{"formula": "Li3B2C6", "sg": "Fmm2", "xc": "DFT (PBEsol)", "cell volume per atom [Å³/atom]": 7.7}
{"formula": "ordered TaGe0.25Si1.75", "sg": "P3212", "xc": "r2SCAN meta-GGA", "cell volume per atom [Å³/atom]": 14.6}
{"formula": "W2B", "sg": "I4/m", "case": "no spin", "experiment": "W2B (I4/mcm): volume = 12.26 Å³/atom (diffraction)", "xc": "r2SCAN meta-GGA", "cell volume per atom [Å³/atom]": 12.3}
{"formula": "Ca2Ge7O16", "sg": "P-4b2", "experiment": "volume = 11.92 Å³/atom (295 K, diffraction)", "xc": "HSE06 hybrid DFT", "cell volume per atom [Å³/atom]": 12.1}
{"formula": "CuCo3O6", "sg": "C2/m", "xc": "r2SCAN meta-GGA", "cell volume per atom [Å³/atom]": 10.0}
{"formula": "Cs4B6Bi5Sb6", "sg": "F23", "xc": "HSE06 hybrid DFT", "cell volume per atom [Å³/atom]": 37.3}
{"formula": "Ca2Y", "sg": "I4/mmm", "xc": "DFT (PBEsol)", "cell volume per atom [Å³/atom]": 36.7}
{"formula": "LuCoTe", "sg": "F-43m", "xc": "r2SCAN meta-GGA", "cell volume per atom [Å³/atom]": 19.5}